crystal, symmetry, case, lab value, theory, volume [Å³ per atom]
orthorhombic Ga2AlNAs2, Imm2, -, -, MACE-MPA-0 (machine-learned potential), 18.5
chalcopyrite CuAlS2, -, -, volume = 18.38 Å³/atom (diffraction), DFT-LDA, 17.6
KAuSeO6, P312, -, -, PBEsol+D3, 14.5
GaInN2, P-4m2, at 1.5 GPa, -, r2SCAN+rVV10, 13.1